## ordered Hf$_{0.5}$Zr$_{0.5}$NiSi$_{2}$ (Pm)
PET-OMat-S (machine-learned potential) results
volume: 14.3 Å³ per atom

## ordered Zr$_{0.5}$Ti$_{0.5}$O$_{2}$ (Cmmm), +1.6% (100) biaxial strain, out-of-plane dimension fixed
LAK results
calculated band gap: 2.60 eV
lab value: unstrained Zr0.5Ti0.5O2 (alloy, Pbcn): band gap = 3.65 eV (diffuse reflectance at room temperature)

## ordered Sc$_{0.5}$Al$_{0.25}$Ga$_{0.25}$N (P3m1), -2.4% [1-100] uniaxial strain
PBEsol results
volume: 12.4 Å³ per atom

## cubic PbF$_{2}$, biaxial ε$_{∥}$ = +1.5%, (111) plane
HSE06@PBE results
calculated smallest direct gap: 5.845 eV
lab value: unstrained PbF2 (CaF2 type, Fm-3m): band gap = 5.0 eV (approximate)

## titanium sulfide TiS$_{2}$, freestanding sheet
HSE06 results
ionization energy: 5.99 eV

## tantalum vanadium sulfide Ta$_{3}$VS$_{10}$ (Pm)
r2SCAN results
calculated band gap: 0.00 eV

## ordered Cd$_{0.5}$Zn$_{0.5}$S$_{0.5}$Se$_{0.5}$ (P3m1), -3.6% [0001] uniaxial strain
LDA results
mean transverse strain: 1.153 %

## lead hafnium tin sulfide Pb$_{3}$HfSn$_{2}$S$_{9}$ (Cmmm)
PET-OMat-S (machine-learned potential) results
volume: 26.0 Å³ per atom

## cubic double perovskite OsCaBa$_{2}$O$_{6}$, at 3 GPa
r2SCAN results
volume: 14.3 Å³ per atom
lab value: OsCaBa2O6 (Fm-3m) at ambient pressure: volume = 14.60 Å³/atom (diffraction)

## sodium manganese oxide NaMnO$_{2}$ (P-1), +1% uniaxial deformation along [001], cell otherwise fixed
HSE03 results
remark: doubtful: it includes the strain energy of another functional's geometry
energy relative to the unstrained cell: 2.298 meV/atom

## ordered Ga$_{0.5}$Al$_{0.5}$As (Cm), +2% (001) biaxial strain, out-of-plane dimension fixed
LDA results
electron effective mass: 0.05 electron masses

## W2SeTe3 (P3m1)
rVV10 results
calculated smallest direct gap: 0.535 eV

## gallium aluminum phosphide GaAl$_{2}$P$_{3}$ (I-4m2)
GFN1-xTB (tight binding) results
elastic constant C44: 47.47 GPa

## SbInSe$_{2}$Te, freestanding sheet, +0.5% in-plane biaxial strain
PBE+D3 results
remark: doubtful
ionization energy: 5.22 eV

## WPtSi (Pnma)
PET-OMat-S (machine-learned potential) results
formation energy: -0.28 eV per atom

## barium lanthanum silver sulfide Ba$_{2}$LaAg$_{5}$S$_{6}$ (C2/m), biaxial ε$_{∥}$ = +1.2%, (001) plane
PBEsol results
calculated smallest direct gap: 1.507 eV

## Ni2PAs (Amm2), -1% biaxial strain in the (001) plane
PBEsol results
longest distance from P to its first shell of neighbours: 2.364 Å
strain normal to the (001) plane: 1.136 %

## tin bismuth fluoride SnBiF (P3m1)
optB88-vdW results
volume: 23.4 Å³ per atom

## ordered Mg$_{0.5}$Zn$_{0.5}$O (P-6m2), biaxial ε$_{∥}$ = -1.5%, (10-10) plane
HSE06 results
calculated smallest direct gap: 3.794 eV
lab value: Mg0.5Zn0.5O (alloy, P63mc): band gap = 4.5 eV (film)

## wilkmanite (Ni3Se4) (C2/m)
PBEsol results
density of states within about 0.2 eV of the Fermi level: 0.544 states/eV per atom

## ordered AlP$_{0.5}$As$_{0.5}$ (R3m)
GFN1-xTB (tight binding) results
bulk modulus: 69 GPa

## GeSi$_{2}$N$_{4}$ (Pm), +1% [010] uniaxial strain
PET-OMat-S (machine-learned potential) results
energy relative to the unstrained cell: 1.478 meV/atom
uniaxial stress, positive in tension: 4.171 GPa

## ZnGeN$_{2}$ (P2$_{1}$/c), biaxial ε$_{∥}$ = +0.75%, (001) plane
PBEsol results
lattice constant a: 5.524 Å
lattice constant b: 6.430 Å
lattice constant c: 5.455 Å
density: 5.692 g/cm³
mean distance to the nearest neighbour: 1.902 Å
shortest distance from Zn to its first shell of neighbours: 1.984 Å

## hafnium iridium nickel silicide HfIr$_{2}$NiSi$_{4}$ (Pm)
PBEsol results
formation energy: -0.57 eV per atom

## LaH$_{2}$F (P6/mmm)
PW91 results
remark: without LO-TO splitting
highest zone-center phonon: 1108 cm⁻¹

## PtNiAl$_{3}$ intermetallic (P3m1), biaxial ε$_{∥}$ = +3%, (0001) plane
PBE results
lattice constant a: 4.275 Å
lattice constant c: 5.009 Å
density: 7.009 g/cm³
mean distance to the nearest neighbour: 2.491 Å
shortest distance from Pt to its first shell of neighbours: 2.492 Å
longest distance from Pt to its first shell of neighbours: 2.898 Å

## cesium chromium fluoride Cs$_{3}$CrF$_{7}$ (P4/mbm)
PBE+U results
lattice constant a: 8.647 Å
lattice constant c: 6.266 Å
lab value: a = 8.39, c = 6.247 Å (K3SiF7 type)

## Ti$_{2}$TaAl$_{3}$ intermetallic (Pmmm)
revTPSS results
density of states within about 0.2 eV of the Fermi level: 0.623 states/eV per atom

## cubic perovskite SnCaO$_{3}$
r2SCAN results
volume: 13.0 Å³ per atom
lab value: volume = 12.28 Å³/atom (diffraction)

## BAlAsBi (R3m)
PBEsol results
bulk modulus: 73 GPa

## monoclinic ZrO$_{2}$ (P2$_{1}$/c), biaxial ε$_{∥}$ = -1.6%, (010) plane
rev-vdW-DF2 results
remark: doubtful
electron effective mass: 1.24 electron masses

## Ag2CeP2 (No. 129)
MACE-MPA-0 (machine-learned potential) results
formation energy: -0.37 eV per atom